Simulation summary

* Cu₃In₂AlO₆(100) slab (C2/m), 15.2 Å thick film: RPBE VBM depth below vacuum 4.7 eV
* ReAg₂Cl₆ (R-3), 2D sheet, 2-layer: rev-vdW-DF2 VBM depth below vacuum 6.3 eV
* Cu2O (Pn-3m), (111) surface, 12.1 Å film: PBEsol VBM depth below vacuum 4.7 eV [observed: ionisation energy = 5.78 eV ((111) face, 90 K, 6 eV laser photoemission)]
* anticotunnite cesium selenide(001) slab, 5.3 Å thick film: PBEsol VBM depth below vacuum 2.3 eV
* In₂AlP₂Sb(010) slab (Imm2), 4.2 Å thick film: PBE VBM depth below vacuum 4.5 eV
* SnGeSb₂Te₅(010) slab (Cm), 12.4 Å thick film: HSEsol VBM depth below vacuum 4.9 eV
* InAlO₃(010) slab (Cc), 9.1 Å thick film: HSE06 (remark: doubtful: the cells may differ in a second way, such as a distortion that only some of them made, so their differences needn't come from the stated change) VBM depth below vacuum 7.8 eV
* HfZrTi₂O₈(100) slab (I-4m2), 10.2 Å thick film: HSE06 VBM depth below vacuum 8.1 eV
* ordered AlSb₀.₅P₀.₅(11-20) slab (R3m), 8.2 Å thick film: PBE+D2 VBM depth below vacuum 5.1 eV
* wurtzite copper(I) iodide(10-10) slab, 14.9 Å thick film: PBE VBM depth below vacuum 4.7 eV [observed: CuI (F-43m): ionisation energy = 6 eV (photoemission threshold)]
* ordered Sn₀.₂₅Si₀.₇₅C(11-20) slab (P3m1), 8.0 Å thick film: PBEsol+D3(BJ) VBM depth below vacuum 5.0 eV
* SnO (tin monoxide) (Pmn2₁), 2D sheet, 3-layer: HSEsol VBM depth below vacuum 5.7 eV [observed: SnO (P4/nmm): ionisation energy = 4.65 eV (film, p-type, measured in air, photoelectron spectroscopy in air)]
* ordered KCl₀.₅Br₀.₅(11-20) slab (R-3m), 9.0 Å thick film: PBE+D3(BJ) VBM depth below vacuum 5.7 eV
* KLaHf₂O₆(100) slab (I-42m), 5.7 Å thick film: r²SCAN VBM depth below vacuum 5.5 eV
* wurtzite silicon carbide(10-10) slab, 5.4 Å thick hydrogen-passivated film: optB88-vdW VBM depth below vacuum 5.2 eV
* rhombohedral germanium selenide, 2D sheet, 2-layer: optB88-vdW (remark: doubtful) VBM depth below vacuum 5.6 eV [observed: GeSe (orthorhombic (GeS-type, Pnma)): ionisation energy = 5.47 eV (photoemission)]
* chalcopyrite CuGaSe2 (I-42d), (110) surface, 3.9 Å film: PBE VBM depth below vacuum 5.5 eV
* PbSnBr4 (C2/m), sheet, 1 layer: rev-vdW-DF2 VBM depth below vacuum 6.7 eV
* MgFeF₄(100) slab (Cmmm), 6.7 Å thick film: HSEsol VBM depth below vacuum 7.1 eV
* GeSi₂N₄(010) slab (P2₁/m), 5.9 Å thick film: optB88-vdW VBM depth below vacuum 6.3 eV
* NaCl-type cadmium selenide(110) slab, 8.0 Å thick film: PBE VBM depth below vacuum 5.0 eV [observed: CdSe (wurtzite, P63mc): ionisation energy = 6.62 eV ((110) face, photothreshold)]
* SnPbS₂, slab model of the (110) surface, parent-cubic {100} orientation, with a thickness of about 12 Å: HSE06@PBE VBM depth below vacuum 4.5 eV
* BiSb₃Te₆ (Cm), 2D sheet, 2-layer: revPBE+D3(BJ) VBM depth below vacuum 4.7 eV
* wurtzite indium antimonide(10-10) slab, 8.0 Å thick film: PBEsol VBM depth below vacuum 4.6 eV [observed: InSb (F-43m): ionisation energy = 4.77 eV (photothreshold)]